ordered Ge$_{0.5}$Si$_{0.5}$C in P$\bar{4}$m2 / GW (G0W0@PBEsol) / calculated min. direct gap: 2.597 eV
NbVN2 in P-6m2 / PBE / E$_{form}$: -1.25 eV/atom
CsCl-type BrCs in Pm$\bar{3}$m, pressurized to 4 GPa / PBE0 / calculated min. direct gap: 6.345 eV [observed: BrCs (Pm-3m) at ambient pressure: band gap 7.3 eV]
MgZnO2 in R-3m / LDA / CBM effective mass: 0.29 m0